First-principles data

According to HSE06, Cu2GeO3 in Cc, #9 has a calculated band gap Eg of 1.51 eV.
According to PBEsol, ZnNiFe2C in P4/mmm, #123 (at the lattice parameters of Fe2NiZnN) has a calculated band gap Eg of 0.00 eV.
At the vdW-DF-cx level, CoAg2SiTe4 in I-42m, #121 (biaxially strained by +2.4% in the (001) plane, cell otherwise fixed) shows a calculated band gap Eg of 0.00 eV.
At the PBEsol level, Nb3MoAl4 in Fmm2 shows a calculated band gap Eg of 0.00 eV.
At the PBEsol level, Pd3Pt2Fe3 in P-4m2, #115 (under biaxial strain of +4.5% in the (001) plane) shows a calculated band gap Eg of 0.00 eV.
According to evGW@r2SCAN, Y3AlTe6 in R-3 (at 2 GPa) has a calculated band gap Eg of 1.17 eV.
At the HSE06 level, TaAlCa2O6 in Fm-3m, #225 (at the lattice parameters of Sr2AlTaO6) shows a calculated band gap Eg of 5.13 eV.
At the r2SCAN level, InSiP in R3m, #160 shows a calculated band gap Eg of 1.13 eV.
In experiments on unstrained TiTe2 (P-3m1), the band gap is 0 eV (metallic, no gap). At the HISS level, 1T-TiTe2 in P-3m1 (-1% uniaxial strain along [11-20]) shows a calculated band gap Eg of 0.00 eV.
At the HSE06 level, SiAs2O7 in P63/m, #176 shows a calculated band gap Eg of 5.34 eV.
At the PBEsol+SOC level, D019 GaFe3 in P63/mmc, #194 (UUD spin structure) shows a calculated band gap Eg of 0.00 eV.
In experiments on unstrained Cr5B3 (I4/mcm), the band gap is 0 eV (metallic, no gap). At the HSE06 level, Cr5B3 in I4/mcm, #140 (applied [001]–[100] shear of +2.25%) shows a calculated band gap Eg of 0.00 eV.
According to HSE06, Sn2Te5 in C2/m has a calculated band gap Eg of 0.73 eV.
Experiment gives Bi2Te2Se (R-3m) a band gap of 0.3 eV (kawazulite, rhombohedral tetradymite-type, single crystal, 295 K, infrared reflectance with Kramers-Kronig analysis). At the optB88-vdW level, tetradymite-type Bi2Te2Se in R-3m, #166 shows a calculated band gap Eg of 0.24 eV.
According to r2SCAN, GaMnGe in P4/nmm, #129 (under biaxial strain of -1% in the (001) plane) has a calculated band gap Eg of 0.00 eV.
According to PBEsol+DMFT, Ni7Mn in Cmmm, #65 (at the lattice parameters of MnPd7) has a calculated band gap Eg of 0.00 eV.